C12H6Cl4 (C2/c): theory against experiment

### Volume
| source | value | notes |
|---|---|---|
| r2SCAN+rVV10 | 12.63 Å³/atom | calculated |
| experiment | 13.50 Å³/atom | 296 K, diffraction |